DFT results

BiMgCdAlTe2 (space group R3m, no. 160) was studied in G0W0@r2SCAN, with spin-orbit coupling where it matters, averaged at 300 K, over all directions, where its avg. mh* at the G0W0 level equals 0.16 m0.
KTlY2Hg2Te6 (space group Pmmn, no. 59) was studied in r2SCAN, where its volume per atom equals 34.2 Å³ per atom.
Within r2SCAN, the Be7SiN6(3 1 0) surface (space group C222, no. 21) is found to have an IP of 5.19 eV.
Within r2SCAN, GdNbO4 (space group C2/c) is found to have a magnetic moment per atom of 0.00 Bohr magnetons per atom.
Within HSE06, Cs2NaPt3RhTe6 (space group R-3m, no. 166) is found to have a theoretical band gap of 1.25 eV.
SiTe2 (space group I41/acd, no. 142) was studied in r2SCAN, where its magnetic moment per atom equals 0.00 Bohr magnetons per atom.
Within an optimally tuned hybrid (PBE-based), KNaCuAsS4 (space group I-4, no. 82) is found to have a tuned percentage of short-range HF exchange of 23.9 % and a quadratic spread of the Wannier function used to tune the functional of 2.83 Å².
Cs2KTlF6 (space group Fm-3m, no. 225) was studied in HSE06, where its theoretical band gap equals 5.91 eV.
Within r2SCAN, TlAg4S3 (space group P4/mmm, no. 123) is found to have a magnetic moment per atom of 0.00 Bohr magnetons per atom.
Mg3GaN (space group Pm-3m) was studied in r2SCAN, where its magnetic moment per atom equals 0.00 Bohr magnetons per atom.
Within Boltzmann equation in r2SCAN+U, MoF3 (space group R-3c) (temperature: 300) (remark: without scattering by spins) is found to have an average lattice thermal conductivity at 300 K from the Boltzmann transport equation with r2SCAN+U of 9.16 W/m-K, a smallest eigenvalue of the κ_lat tensor (r2SCAN+U, T = 300 K) of 7.32 W/m-K and a lattice thermal conductivity anisotropy κ_max/κ_min at 300 K (r2SCAN+U) of 1.8.
Sn(NH3)ICl (space group P-1, no. 2) was studied in the Bethe-Salpeter equation (on r2SCAN's bands), where its lowest singlet exciton binding energy from the Bethe–Salpeter equation equals 0.441 eV, its exciton singlet–triplet splitting equals 496.8 meV and its energy spacing from the lowest singlet exciton (S1) to the first nondark one equals 134 meV.
Within r2SCAN with independent particles and HSE06's gap, at 589 nm, GdCr2SbO6 (space group Pc, no. 7) (gap: HSE06, wavelength: 589, thickness: 500) is found to have an index of refraction at λ = 589 nm (if hν is below the direct bandgap) of 2.42 and a birefringence Δn at 589 nm for a photon energy below the direct gap of 0.077.
ZrTiNb2O6N2 (space group P-1) was studied in r2SCAN, where its theoretical smallest valence-to-conduction band separation at the same k-point equals 2.35 eV.
Within DD-RSH-CAM with spin-orbit coupling, perovskite BaSnO3 is found to have a theoretical band gap of 3.70 eV. Experimentally, it has a band gap of 2.99 eV (cubic perovskite, single crystal, 300 K, optical absorption).
the β-MnSe(1 1 0) surface was studied in r2SCAN, where its IP equals 5.85 eV.
Within r2SCAN, the ZrSi2(1 0 0) surface (space group P42/nmc, no. 137) is found to have a work function Φ of 4.41 eV. Measurements on ZrSi2 (Cmcm) find a work function of 4.1 eV.
Within r2SCAN, Ti4C3N (space group R-3m, no. 166) is found to have an E_f of -1.25 eV atom⁻¹.
Ba2ZnS3 (space group Pnma) was studied in r2SCAN, where its vertical energy gap from the conduction band edge to the next band up equals 0.35 eV, its smallest energy separation to the next band among states near the valence band maximum equals 0.00 eV, its effective hole mass mh* along the direction of smallest mass equals 1.03 m0, its hole effective mass in the heaviest direction equals 3.41 m0, its splitting between the spin-up and spin-down valence band maxima equals 0.00 eV and its energy separation to the next band at the valence band maximum equals 0.04 eV.
Within Boltzmann equation in r2SCAN, BaSnGeSbAs (space group Pmm2) is found to have a relative coherence contribution to the lattice thermal conductivity at 300 K (BTE, r2SCAN) of 18.53 % and an average phonon broadening relative to mode frequency at 300 K from the BTE with the r2SCAN functional of 2.73 %.
the Hf3SnO8(0 2 1) surface (space group P2, no. 3) was studied in r2SCAN, where its surface energy γ equals 1.61 J/m2.
TiO2-II (space group Pbcn) (temperature: 300, bands: hse06, carriers: holes, doping: 19) was studied in r2SCAN's bands fitted to HSE06's (without spin-orbit coupling), where its HSE06 energy gap Eg of the underlying band structure equals 4.19 eV.
Within r2SCAN, VOsSb3 (space group P-4c2) is found to have a theoretical band gap of 0.16 eV.
Within PBEsol, MnPd7 (space group Fm-3m, no. 225) is found to have an average phonon-limited current spin polarization of 44 %, a largest phonon-limited transport spin polarisation along any direction of 44 %, a magnitude of the mean phonon-limited current spin polarization of 44 % and a minimum eigenvalue of the electron-phonon resistivity tensor ρe-ph at 300 K of 7.29 micro-ohm cm.